Formula & Space group & Method & Result & measured \\
\hline
Ba2PrNbO6 & P21/c & DFT-r2SCAN & density 6.25 g/cm^3 & Ba2PrNbO6 (Fm-3m): density = 6.462 g/cm³ \\
PdPtCuAu & P4mm & DFT-r2SCAN & volume-normalized absorption cross section of a small nanosphere in water (400–700 nm) 18 μm²/μm³; volume-normalized absorption cross section of a small nanosphere in water (700–1350 nm) 3.8 μm²/μm³ & - \\
C14 ZrAl2 & - & DFT-r2SCAN & E_form -0.61 eV atom⁻¹ & formation enthalpy = -162 kJ/mol, or -0.5597 eV/atom (Knudsen effusion) \\
Sc2ZrGaN & P4/mmm, no. 123 & DFT-r2SCAN & real part of the relative permittivity at 633 nm 18; imaginary permittivity ε″ at 633 nm 29 & - \\